## PbSSn<sub>4</sub>Te<sub>4</sub> (space group R3m)
r2SCAN results
hole mass (harmonic mean over directions): 0.159 m_e

## ordered Sr<sub>0.5</sub>Ba<sub>0.5</sub>ZrO<sub>3</sub> (space group Amm2)
PBE results
remark: doubtful
hole mass (harmonic mean over directions): 1.340 m_e

## rutile HfO<sub>2</sub> (space group P4<sub>2</sub>/mnm), +0.8% biaxial strain in the (001) plane
LDA results
hole mass (harmonic mean over directions): 1.952 m_e
energy relative to the unstrained cell: 1.646 meV/atom
mean in-plane stress, positive in tension: 3.125 GPa

## La<sub>2</sub>Y<sub>2</sub>Lu<sub>2</sub>O<sub>9</sub> (lanthanum yttrium lutetium oxide) (space group P3m1), +2.4% uniaxial strain along [0001]
PBE results
remark: doubtful
hole mass (harmonic mean over directions): 3.232 m_e

## InAlSb2 (space group P3m1)
r2SCAN results
hole mass (harmonic mean over directions): 0.131 m_e

## orthorhombic O<sub>3</sub>SrZr (space group Pnma), -3% uniaxial strain along [010], other dimensions held
LDA results
remark: doubtful
hole mass (harmonic mean over directions): 3.164 m_e

## CsLuTi<sub>2</sub>O<sub>6</sub> (cesium lutetium titanium oxide) (space group Amm2), at 1.5 GPa
PBEsol results
hole mass (harmonic mean over directions): 1.452 m_e

## Al<sub>2</sub>As<sub>2</sub>GaSb (space group I-4m2), at 6 GPa
PBE results
hole mass (harmonic mean over directions): 0.184 m_e

## CsRbCd2F6 (space group Fm-3m), -1% uniaxial strain along [111]
PBE results
remark: doubtful
hole mass (harmonic mean over directions): 1.012 m_e

## MgZn<sub>3</sub>Cd<sub>2</sub>O<sub>6</sub> (magnesium zinc cadmium oxide) (space group Cm), +2% biaxial strain in the (100) plane
PW91 results
hole mass (harmonic mean over directions): 0.417 m_e
energy relative to the unstrained cell: 4.211 meV/atom
mean in-plane stress, positive in tension: 2.606 GPa

## ordered GeZr<sub>0.5</sub>Ti<sub>0.5</sub>O<sub>3</sub> (space group Pmm2)
PBE results
remark: doubtful
hole mass (harmonic mean over directions): 0.733 m_e

## ordered BaZr<sub>0.5</sub>Ti<sub>0.5</sub>O<sub>3</sub> (space group Amm2)
PBEsol results
remark: doubtful
hole mass (harmonic mean over directions): 1.209 m_e

## cuprite (Cu<sub>2</sub>O), +4.5% shear strain between [001] and [110]
LDA results
hole mass (harmonic mean over directions): 0.449 m_e
measured: unstrained Cu2O (cuprite, Pn-3m): hole mass 0.66 m_e (cyclotron resonance)

## TlMnF<sub>3</sub> (thallium manganese fluoride) (space group Pm-3m)
LDA results
hole mass (harmonic mean over directions): 3.454 m_e
largest spin moment on one atom: 4.764 μB
measured: ordered moment 4.9 μB (for Mn, neutron powder diffraction)

## Ge<sub>2</sub>O<sub>5</sub>Sr (space group P-1)
LAK results
remark: doubtful
hole mass (harmonic mean over directions): 2.857 m_e

## ordered Na<sub>0.5</sub>Li<sub>0.5</sub>Cl<sub>0.5</sub>Br<sub>0.5</sub> (space group R3m), -0.75% uniaxial strain along [0001]
MS2 results
remark: doubtful
hole mass (harmonic mean over directions): 1.109 m_e

## YGaAl<sub>2</sub>N<sub>4</sub> (yttrium gallium aluminum nitride) (space group P-42m)
TPSS results
hole mass (harmonic mean over directions): 1.520 m_e

## Mo2SSe3, sheet, +1.6% biaxial strain in its plane
PBEsol results
remark: doubtful
hole mass (harmonic mean over directions): 0.602 m_e

## 21R-CSi (space group R3m)
PBE results
hole mass (harmonic mean over directions): 0.614 m_e
measured: CSi (6H, P63mc): hole mass 1 m_e (p-type, Hall measurements)

## LiBiV<sub>2</sub>O<sub>7</sub> (lithium bismuth vanadium oxide) (space group C2), +1.6% uniaxial strain along [001]
r2SCAN results
hole mass (harmonic mean over directions): 1.357 m_e

## YAlO<sub>3</sub> (yttrium aluminum oxide) (space group Imma), -1.5% uniaxial strain along [100]
PBEsol results
hole mass (harmonic mean over directions): 0.949 m_e
energy relative to the unstrained cell: 2.602 meV/atom
uniaxial stress, positive in tension: -5.301 GPa

## PbCdTe<sub>2</sub> (lead cadmium telluride) (space group Pmn2<sub>1</sub>)
PBEsol results
remark: doubtful
hole mass (harmonic mean over directions): 0.353 m_e

## AuBr (gold bromide) (space group P4<sub>2</sub>/ncm), -1.5% uniaxial strain along [100]
revPBE+D3(BJ) results
hole mass (harmonic mean over directions): 0.740 m_e

## InAlO<sub>3</sub> (indium aluminum oxide) (space group Cm), -2.25% uniaxial strain along [001]
r2SCAN results
remark: doubtful
hole mass (harmonic mean over directions): 3.006 m_e

## ScInO3 (space group R3c), +1.5% biaxial strain in the (10-10) plane, other dimensions held
PBEsol results
hole mass (harmonic mean over directions): 1.745 m_e
energy relative to the unstrained cell: 5.780 meV/atom
mean in-plane stress, positive in tension: 5.364 GPa

## ScLuAl<sub>2</sub>O<sub>6</sub> (scandium lutetium aluminum oxide) (space group I-42m)
r2SCAN results
hole mass (harmonic mean over directions): 1.176 m_e

## ordered Sn<sub>0.5</sub>Si<sub>0.5</sub>O<sub>2</sub> (space group C2/m), +1% biaxial strain in the (100) plane
PBEsol results
remark: doubtful
hole mass (harmonic mean over directions): 3.326 m_e

## ScGe2SbTe5 (space group P3m1)
rev-vdW-DF2 results
hole mass (harmonic mean over directions): 0.135 m_e

## Ca3NP (space group Pm-3m)
LDA results
hole mass (harmonic mean over directions): 0.223 m_e
shear modulus (Hill average): 60.00 GPa
Young's modulus (Hill average): 141.8 GPa
elastic constant C11: 175.9 GPa
elastic constant C12: 23.24 GPa

## HfSnO<sub>4</sub> (hafnium tin oxide) (space group Pmma)
LDA results
hole mass (harmonic mean over directions): 3.796 m_e

## Ag<sub>3</sub>Br<sub>2</sub>H (space group P-3m1)
RPBE results
hole mass (harmonic mean over directions): 0.331 m_e

## ordered Ge<sub>1.5</sub>Si<sub>1.5</sub>N<sub>4</sub> (space group Cc), +2% biaxial strain in the (100) plane
optB86b-vdW results
remark: doubtful
hole mass (harmonic mean over directions): 1.614 m_e